Within OFR2, monoclinic In2TaNbO8 (P2, #3) is found to have a strong-absorption onset (α = 10 μm⁻¹) of 3.931 eV, an optical reflectivity at a wavelength of 589 nm of 16.95 %, a n at 589 nm of 2.400, an extinction coefficient at 589 nm of 0.000, a n at 193 nm of 1.882 and an extinction coefficient at 193 nm of 1.384.

Ca2CuInO3S (P4/nmm) (on the lattice of Sr2CuInO3S) was studied in HSE06 hybrid DFT, where its strong-absorption onset (α = 10 μm⁻¹) equals 3.889 eV, its optical reflectivity at a wavelength of 589 nm equals 14.18 %, its n at 589 nm equals 2.202, its extinction coefficient at 589 nm equals 0.103, its n at 193 nm equals 2.343 and its extinction coefficient at 193 nm equals 0.778.

monoclinic InGaAl4As4P2 (Cm, #8) (fixed InGaAl4Sb4P2 cell) was studied in r2SCAN meta-GGA, where its strong-absorption onset (α = 10 μm⁻¹) equals 2.186 eV, its optical reflectivity at a wavelength of 589 nm equals 34.48 %, its n at 589 nm equals 3.802, its extinction coefficient at 589 nm equals 0.390, its n at 193 nm equals 1.146 and its extinction coefficient at 193 nm equals 2.409.

Within r2SCAN meta-GGA, Zn2Cd2S3Se (Pmm2) is found to have a strong-absorption onset (α = 10 μm⁻¹) of 3.343 eV, an optical reflectivity at a wavelength of 589 nm of 20.83 %, a n at 589 nm of 2.656, an extinction coefficient at 589 nm of 0.230, a n at 193 nm of 2.229 and an extinction coefficient at 193 nm of 2.087.

Within evGW0@r²SCAN, monoclinic TlZnI3 (C2/m, #12) is found to have a strong-absorption onset (α = 10 μm⁻¹) of 5.115 eV, an optical reflectivity at a wavelength of 589 nm of 12.87 %, a n at 589 nm of 2.119, an extinction coefficient at 589 nm of 0.000, a n at 193 nm of 3.042 and an extinction coefficient at 193 nm of 1.508.

SO2 (Aea2) (+0.8% uniaxial strain along [100]) was studied in HSE06+D3, where its strong-absorption onset (α = 10 μm⁻¹) equals 5.349 eV, its optical reflectivity at a wavelength of 589 nm equals 4.772 %, its n at 589 nm equals 1.559, its extinction coefficient at 589 nm equals 0.000, its n at 193 nm equals 2.186 and its extinction coefficient at 193 nm equals 0.256. In the lab, SO2 (Aea2) shows a refractive index of 1.48 (film, at 670 nm, 85 K, two-angle laser interferometry).

Within r2SCAN meta-GGA, monoclinic BaCaGeS4 (P21/m, #11) is found to have a strong-absorption onset (α = 10 μm⁻¹) of 3.916 eV, an optical reflectivity at a wavelength of 589 nm of 16.78 %, a n at 589 nm of 2.388, an extinction coefficient at 589 nm of 0.000, a n at 193 nm of 2.642 and an extinction coefficient at 193 nm of 1.718.

Within GW (G0W0 from HSE06), orthorhombic B4BiAsSb2 (Amm2, #38) (ε_biax = -1.6% in the (001) plane) is found to have a strong-absorption onset (α = 10 μm⁻¹) of 3.246 eV, an optical reflectivity at a wavelength of 589 nm of 30.65 %, a n at 589 nm of 3.480, an extinction coefficient at 589 nm of 0.037, a n at 193 nm of 2.344 and an extinction coefficient at 193 nm of 3.368.

monoclinic Ba2La2O5 (P21/c, #14) was studied in DFT (PBEsol), where its strong-absorption onset (α = 10 μm⁻¹) equals 4.343 eV, its optical reflectivity at a wavelength of 589 nm equals 15.43 %, its n at 589 nm equals 2.294, its extinction coefficient at 589 nm equals 0.000, its n at 193 nm equals 2.241 and its extinction coefficient at 193 nm equals 1.282.

Within GW (G0W0 from PBE), orthorhombic AgS2TaO7 (Cmcm, #63) is found to have a strong-absorption onset (α = 10 μm⁻¹) of 5.867 eV, an optical reflectivity at a wavelength of 589 nm of 9.671 %, a n at 589 nm of 1.903, an extinction coefficient at 589 nm of 0.000, a n at 193 nm of 2.413 and an extinction coefficient at 193 nm of 0.315.

monoclinic Al2SeSCl2 (Pm, #6) (ε_[010] = -1.2%, uniaxial) was studied in r²SCAN+D4, where its strong-absorption onset (α = 10 μm⁻¹) equals 5.010 eV, its optical reflectivity at a wavelength of 589 nm equals 12.15 %, its n at 589 nm equals 2.070, its extinction coefficient at 589 nm equals 0.000, its n at 193 nm equals 2.759 and its extinction coefficient at 193 nm equals 1.578.

Within evGW@r²SCAN, orthorhombic SrTiO3 (Imma, #74) is found to have a strong-absorption onset (α = 10 μm⁻¹) of 4.638 eV, an optical reflectivity at a wavelength of 589 nm of 14.22 %, a n at 589 nm of 2.211, an extinction coefficient at 589 nm of 0.000, a n at 193 nm of 2.733 and an extinction coefficient at 193 nm of 1.498. When SrTiO3 (Pm-3m) is measured, the refractive index is 2.409 (single crystal, at 589 nm).

trigonal H2Ca2O3 (P-3m1, #164) (ε_[11-20] = +1.6%, uniaxial) was studied in r²SCAN+rVV10, where its strong-absorption onset (α = 10 μm⁻¹) equals 5.586 eV, its optical reflectivity at a wavelength of 589 nm equals 7.141 %, its n at 589 nm equals 1.729, its extinction coefficient at 589 nm equals 0.000, its n at 193 nm equals 1.911 and its extinction coefficient at 193 nm equals 0.436.

Within HSE06 hybrid DFT, rhombohedral CaNiF6 (R-3, #148) (ε_biax = +2.4% in the (11-20) plane) is found to have a strong-absorption onset (α = 10 μm⁻¹) of 4.533 eV, an optical reflectivity at a wavelength of 589 nm of 5.885 %, a n at 589 nm of 1.641, an extinction coefficient at 589 nm of 0.000, a n at 193 nm of 2.202 and an extinction coefficient at 193 nm of 0.014.

monoclinic Ca3MgZn2N2As2 (Pm, #6) was studied in HSE06 hybrid DFT, where its strong-absorption onset (α = 10 μm⁻¹) equals 2.835 eV, its optical reflectivity at a wavelength of 589 nm equals 25.86 %, its n at 589 nm equals 3.068, its extinction coefficient at 589 nm equals 0.058, its n at 193 nm equals 1.623 and its extinction coefficient at 193 nm equals 1.851.

C5N4 (R3c) (+3% biaxial strain in the (11-20) plane, other dimensions held) was studied in HSE06+D3, where its strong-absorption onset (α = 10 μm⁻¹) equals 7.989 eV, its optical reflectivity at a wavelength of 589 nm equals 5.070 %, its n at 589 nm equals 1.581, its extinction coefficient at 589 nm equals 0.000, its n at 193 nm equals 1.846 and its extinction coefficient at 193 nm equals 0.000.